crystal & symmetry & theory & mean atomic volume [Å³/atom] & measured \\
\hline
As4CdIn2Si & No. 121 & PBEsol0 & 25 & - \\
K2Li2O4Pb & No. 12 & r2SCAN & 14 & - \\
C3NH5Br & P-1 & LDA & 10 & volume = 10.66 Å³/atom (100 K, diffraction) \\
CoCu3Mn2Ni2 & No. 69 & PBEsol & 11 & - \\
GeTiY & No. 139 & SevenNet-0 (machine-learned potential) & 21 & volume = 20.85 Å³/atom (diffraction) \\
CNZr4 & No. 22 & r2SCAN & 17 & - \\
AlO3Sn & No. 162 & PET-OMAD-S (machine-learned potential) & 14 & - \\
BiPu4Sb3 & No. 221 & PET-OMat-S (machine-learned potential) & 31 & - \\
Co2IrSc4 & No. 166 & PBEsol & 17 & - \\
Sc2Zr2Fe2Si3Ge & Cm & r2SCAN & 16 & - \\
ordered K1.75Li0.25O & No. 215 & HSE06 & 20 & - \\
L12 AlFe3 & No. 221 & r2SCAN+rVV10 & 12 & - \\
V2Pd & P4/nmm & GAM & 14 & - \\
Nb3Se2 & I4/mmm & r2SCAN+D3(BJ) & 19 & - \\
AgCa2CuF2Te2 & No. 115 & PBEsol & 19 & - \\
ZnIn2SnSb4 & I-42m & r2SCAN & 33 & - \\